First-principles data

Ce2O2Te (space group No. 139) by DFT-HSE06 => calculated band-gap energy 2.5 eV; vs experimental value: band gap 2.1 eV (powder, diffuse reflectance)